r2SCAN+U run on FeGaO3 in No. 33 finished: largest atomic moment = 3.93 μB, magnetisation = 0.00 T, lead of parallel spins over the best other order = -116.2 meV per magnetic atom [experiment: FeGaO3 (Pc2_1n, Pna21): ordered moment = 3.9 μB (for Fe, Fe1 site); FeGaO3 (orthorhombic Pc2_1n, Pna21): saturation moment per atom = 0.09 μB (ceramic, 5 K, vibrating sample magnetometry)]
r2SCAN+U run on Ni4PdO5 in No. 166 finished: largest atomic moment = 1.66 μB, magnetisation = 0.00 T
r2SCAN+U run on CuFe2(AsO4)2(OH)2 in No. 2 finished: largest atomic moment = 3.96 μB, magnetisation = 0.00 T, lead of parallel spins over the best other order = -20 meV per magnetic atom
PBE run on GdLu3S6 in No. 146 finished: largest atomic moment = 6.88 μB, magnetisation = 0.33 T, lead of parallel spins over the best other order = 0.0 meV per magnetic atom
r²SCAN run on double perovskite LiLa2ReO6 finished: largest atomic moment = 0.85 μB, magnetisation = 0.00 T, lead of parallel spins over the best other order = -3 meV per magnetic atom
r2SCAN+U run on MgMnV4O6 in P3m1 finished: largest atomic moment = 4.19 μB, magnetisation = 0.00 T, lead of parallel spins over the best other order = -239 meV per magnetic atom
r2SCAN+U run on MnTiF8 in No. 12 finished: largest atomic moment = 2.37 μB, magnetisation = 0.00 T, lead of parallel spins over the best other order = -1 meV per magnetic atom
r²SCAN run on Ag3CuF6 in No. 14 finished: largest atomic moment = 1.06 μB, magnetisation = 0.00 T, lead of parallel spins over the best other order = -11 meV per magnetic atom
r²SCAN run on RuOF3 in Cc finished: largest atomic moment = 1.16 μB, magnetisation = 0.00 T, lead of parallel spins over the best other order = -227 meV per magnetic atom
r2SCAN+U run on MgVICl3 in C2/m finished: largest atomic moment = 2.50 μB, magnetisation = 0.00 T, lead of parallel spins over the best other order = -18 meV per magnetic atom
r2SCAN+rVV10 run on Cs2PbCuCl6 in No. 139 finished: largest atomic moment = 0.37 μB, magnetisation = 0.00 T, lead of parallel spins over the best other order = -15 meV per magnetic atom
r2SCAN+U run on CoMnO4 in No. 109 (remark: the magnetic order is undecided) finished: largest atomic moment = 2.46 μB, magnetisation = 0.00 T, lead of parallel spins over the best other order = -34 meV per magnetic atom
r2SCAN+U run on Rb2Li3Mn3O8 in No. 22 (remark: the magnetic order is undecided) finished: largest atomic moment = 3.01 μB, magnetisation = 0.08 T, lead of parallel spins over the best other order = -145.3 meV per magnetic atom
r2SCAN+U run on Cs2RbCrO4 in No. 59 (remark: the magnetic order is undecided) finished: largest atomic moment = 0.78 μB, magnetisation = 0.06 T, lead of parallel spins over the best other order = 0.0 meV per magnetic atom
HSE06+D3 run on UNBr in No. 129 finished: largest atomic moment = 1.68 μB, magnetisation = 0.42 T, lead of parallel spins over the best other order = 1 meV per magnetic atom
r2SCAN+U run on Na2Co3I8 in No. 166 finished: largest atomic moment = 2.65 μB, magnetisation = 0.00 T, lead of parallel spins over the best other order = -1 meV per magnetic atom
r2SCAN+U+rVV10 run on TlFe2OCl5 in No. 127 finished: largest atomic moment = 3.54 μB, magnetisation = 0.00 T, lead of parallel spins over the best other order = -312 meV per magnetic atom
r²SCAN run on EuNi2Sb2 in No. 139 finished: largest atomic moment = 6.84 μB, magnetisation = 0.00 T, size of the spin polarisation at Fermi level = 0.0 %, lead of parallel spins over the best other order = -7 meV per magnetic atom
r2SCAN+U run on Mn2O3(OH) in No. 7 finished: largest atomic moment = 3.37 μB, magnetisation = 1.34 T, size of the spin polarisation at Fermi level = 100 %, lead of parallel spins over the best other order = 10 meV per magnetic atom
PBE run on CuCrS2 in No. 160 finished: largest atomic moment = 2.53 μB, magnetisation = 0.00 T, lead of parallel spins over the best other order = -25 meV per magnetic atom [experiment: ordered moment = 2.37 μB (for Cr, by neutron diffraction)]
r2SCAN+U run on LiNiVF6 in No. 102 finished: largest atomic moment = 1.75 μB, magnetisation = 0.00 T, lead of parallel spins over the best other order = -14 meV per magnetic atom
r²SCAN run on Mn4TlAs3 in No. 123 finished: largest atomic moment = 3.95 μB, magnetisation = 0.00 T, lead of parallel spins over the best other order = -350 meV per magnetic atom
r²SCAN run on Lu2CuFeO5 in No. 31 finished: largest atomic moment = 3.71 μB, magnetisation = 0.00 T, lead of parallel spins over the best other order = -226 meV per magnetic atom
PBE run on Rh2FeGa in Fm-3m finished: largest atomic moment = 3.20 μB, magnetisation = 0.90 T, size of the spin polarisation at Fermi level = 86 %, lead of parallel spins over the best other order = 19 meV per magnetic atom
r2SCAN+rVV10 run on NaMn4AsSe3 in P1 finished: largest atomic moment = 4.00 μB, magnetisation = 0.00 T, lead of parallel spins over the best other order = -445 meV per magnetic atom
HSE06 run on Na3Sm2Ru3O12 in No. 2 (remark: 4f moments left out) finished: largest atomic moment = 1.57 μB, magnetisation = 0.15 T, lead of parallel spins over the best other order = -1 meV per magnetic atom
PBE run on MnNi6Ge4Si2 in P6/mmm finished: largest atomic moment = 3.34 μB, magnetisation = 0.00 T, size of the spin polarisation at Fermi level = 0.0 %, lead of parallel spins over the best other order = -78 meV per magnetic atom
r²SCAN run on Bi4Co3MnO12 in P4mm finished: largest atomic moment = 2.85 μB, magnetisation = 0.00 T, size of the spin polarisation at Fermi level = 100 %, lead of parallel spins over the best other order = -185 meV per magnetic atom
r²SCAN run on NiPdF6 in No. 148 finished: largest atomic moment = 1.67 μB, magnetisation = 0.25 T, lead of parallel spins over the best other order = 2 meV per magnetic atom [experiment: saturation moment per atom = 0.177 μB (LiSbF6 type, 4.2 K, magnetization vs 1/H)]
HSE06 run on CsRuF3 in No. 123 finished: largest atomic moment = 2.85 μB, magnetisation = 0.00 T, lead of parallel spins over the best other order = -139 meV per magnetic atom
r²SCAN run on Zr2Mn3Co3Ir2 in R-3m finished: largest atomic moment = 3.83 μB, magnetisation = 1.18 T, size of the spin polarisation at Fermi level = 47 %, lead of parallel spins over the best other order = 56 meV per magnetic atom
r2SCAN+U run on Rb3Mn2Pd2F12 in Pmm2 (remark: the magnetic order is undecided) finished: largest atomic moment = 3.97 μB, magnetisation = 0.35 T, size of the spin polarisation at Fermi level = 100 %, lead of parallel spins over the best other order = 0.0 meV per magnetic atom